{"compound": "Y2HfSiO7", "space_group": "Cm", "method": "PBEsol", "CBM effective mass [m_e]": 0.48}
{"compound": "orthorhombic tridymite (silica)", "space_group": "C222_1", "system": "-1% (001) biaxial strain", "measured": "unstrained SiO2 (P42/mnm): highest zone-centre phonon = 966.2 cm⁻¹ (Raman)", "method": "non-SCC DFTB (tight binding)", "remark": "without LO-TO splitting", "highest phonon wavenumber at q = 0 (without LO–TO splitting) [cm⁻¹]": 1241}
{"compound": "Ruddlesden-Popper Sr2ZrO4", "space_group": "I4/mmm", "system": "-2.4% uniaxial strain parallel to [001]", "method": "GLLB-SC", "remark": "doubtful", "hole conductivity effective mass (directional harmonic mean) [m_e]": 1.812}
{"compound": "HfZrCN", "space_group": "Cm", "system": "+1.6% uniaxial deformation along [100], cell otherwise fixed", "method": "LDA", "density of states within about 0.4 eV of the Fermi energy [states/eV per atom]": 0.235, "energy relative to the unstrained structure [meV atom⁻¹]": 4.433, "tension-positive uniaxial stress [GPa]": 7.920}
{"compound": "MnRu2Al", "space_group": "I4/mmm", "method": "PBEsol", "cell volume per atom [Å^3/atom]": 12.8}
{"compound": "Ti2TaHfSi4", "space_group": "Pmmm", "system": "+2% (001) biaxial strain", "method": "LDA", "density of states within about 0.2 eV of the Fermi energy [states/eV per atom]": 0.575}
{"compound": "V2CN", "space_group": "P4/mmm", "method": "PBE", "density of states within about 0.2 eV of the Fermi energy [states/eV per atom]": 0.673, "mean Fermi velocity ⟨vF⟩ [10⁵ m/s]": 4.431}
{"compound": "Mn3Se2", "space_group": "P4mm", "system": "[100], [001] shear strain component = +4.5%", "method": "WC", "remark": "doubtful", "energy relative to the unstrained structure [meV atom⁻¹]": 2.597, "shearing stress [GPa]": 1.163}
{"compound": "ScH2F", "space_group": "P4/mmm", "method": "r2SCAN", "wavenumber of the lowest-lying optical phonon at the Brillouin zone centre (negative if imaginary) [cm⁻¹]": -125.1}
{"compound": "Ta6BSi2", "space_group": "P-62m", "method": "SevenNet-l3i5 (machine-learned potential)", "K0 [GPa]": 213}
{"compound": "ordered Sn0.2Ge0.4Si0.4", "space_group": "Cm", "system": "+1% (001) biaxial strain", "method": "GFN1-xTB (tight binding)", "cell volume per atom [Å^3/atom]": 24.9}
{"compound": "hafnium indium carbide MAX phase", "space_group": "P6_3/mmc", "method": "optB88-vdW", "remark": "doubtful: it includes the strain energy of another functional's geometry", "formation energy from the elements [eV per atom]": -0.77}
{"compound": "SrCuSb", "space_group": "P6_3/mmc", "method": "PBEsol", "remark": "without LO-TO splitting", "highest phonon wavenumber at q = 0 (without LO–TO splitting) [cm⁻¹]": 192}
{"compound": "Al2NP", "space_group": "R3m", "system": "+1% uniaxial strain parallel to [1-100]", "method": "PBE0", "remark": "doubtful: the step to a band edge, which was taken from another method's bands, may not hold here", "calculated band gap [eV]": 0.00}
{"compound": "Hf3Zr2C2N3", "space_group": "R3m", "method": "r2SCAN", "density of states within about 0.2 eV of the Fermi energy [states/eV per atom]": 0.227}
{"compound": "fluorite-type LuH2", "space_group": "Fm-3m", "system": "+1.5% biaxial strain in the (110) plane, other dimensions held", "measured": "unstrained LuH2 (Fm-3m): highest zone-centre phonon = 1200 cm⁻¹ (powder, Raman spectroscopy)", "method": "PET-OMAD-S (machine-learned potential)", "remark": "without LO-TO splitting", "highest phonon wavenumber at q = 0 (without LO–TO splitting) [cm⁻¹]": 1242}
{"compound": "rutile-type cobalt(II) fluoride", "system": "-2.4% (001) biaxial strain", "measured": "unstrained CoF2 (P42/mnm): ordered moment = 2.57 μB (for Co, at a low temperature)", "method": "PBEsol+U", "largest local magnetic moment (spin contribution) [Bohr magnetons]": 2.740, "energy relative to the unstrained structure [meV atom⁻¹]": 6.435, "mean in-plane normal stress in the tension-positive convention [GPa]": -3.746}
{"compound": "AuAlHf2O6", "space_group": "Pmm2", "system": "under 5 GPa", "method": "PBEsol", "cell length a [Å]": 3.531, "b lattice parameter [Å]": 8.920, "lattice constant c [Å]": 4.031, "calculated density [g/cm3]": 8.855, "mean nearest-neighbour (NN) spacing [Å]": 1.971}
{"compound": "Ru2Pt", "space_group": "P-62m", "method": "PBEsol", "ρ × λ parallel to the c axis [10⁻¹⁶ Ω m²]": 4.633}
{"compound": "body-centered cubic vanadium", "measured": "C44 = 42.6 GPa (cubic, single crystal, 293 K), Poisson's ratio = 0.37 (polycrystal, 295 K), longitudinal speed of sound = 6000 m/s (bcc), transverse speed of sound = 2.8 km/s (isotropic average of ultrasonic elastic constants of Katahara et al.), Debye temperature = 380 K (bcc, calorimetric)", "method": "LDA", "elastic stiffness constant C44 [GPa]": 8.70, "ν (Hill average)": 0.443, "polycrystalline longitudinal sound velocity [km s⁻¹]": 6.016, "shear sound speed (polycrystalline) [km s⁻¹]": 1.921, "Debye temperature (elastic) [K]": 280.1}
{"compound": "SnPbSi2O8", "space_group": "Pmmm", "method": "PBE", "remark": "doubtful: the gap is so narrow that the bands may be crossed or inverted", "calculated smallest valence-to-conduction band gap at the same k-point [eV]": 0.093}
{"compound": "WMoSe2Te2", "space_group": "P3m1", "system": "+1% (0001) biaxial strain", "method": "GW (G₀W₀@PBE)", "calculated smallest valence-to-conduction band gap at the same k-point [eV]": 1.452}
{"compound": "ordered W0.5Mo0.5Co3", "space_group": "P-6m2", "system": "-2% uniaxial strain parallel to [0001]", "method": "EAM (force field)", "energy relative to the unstrained structure [meV atom⁻¹]": 4.320, "tension-positive uniaxial stress [GPa]": -5.726}
{"compound": "Ag3Cu4Al3", "space_group": "P3m1", "system": "+3% biaxial strain in the (0001) plane", "method": "PBEsol", "density of states within about 0.2 eV of the Fermi energy [states/eV per atom]": 0.260, "mean in-plane normal stress in the tension-positive convention [GPa]": 4.495}
{"compound": "cubic CsSnBr3", "space_group": "Pm-3m", "system": "+0.8% biaxial strain in the (001) plane", "method": "PBEsol", "calculated band gap [eV]": 0.31}
{"compound": "IrRu3Si4", "space_group": "Pm", "system": "on the lattice of IrNi3Si4", "method": "r2SCAN", "density of states within about 0.2 eV of the Fermi energy [states/eV per atom]": 0.565}
{"compound": "WMoO5", "space_group": "Amm2", "system": "+3.6% (001) biaxial strain", "method": "r2SCAN", "cell volume per atom [Å^3/atom]": 13.9}
{"compound": "WCo5", "space_group": "Pmmm", "method": "PBEsol", "net magnetization [μB/atom]": 0.93}
{"compound": "TiWRu2", "space_group": "P4/mmm", "method": "MACE-MPA-0 (machine-learned potential)", "K0 [GPa]": 279}
{"compound": "PbNb2S6", "system": "sheet", "method": "PBEsol", "calculated band gap [eV]": 0.00}
{"compound": "YBi2O4Cl", "space_group": "P4/mmm", "measured": "a = 3.85, c = 8.884 Å (synchrotron powder XRD)", "method": "PBEsol", "cell length a [Å]": 3.844, "lattice constant c [Å]": 8.836, "calculated density [g/cm3]": 7.710, "mean nearest-neighbour (NN) spacing [Å]": 2.380}
{"compound": "Pt2SSe", "space_group": "P-6m2", "method": "PBEsol", "cell volume per atom [Å^3/atom]": 17.3}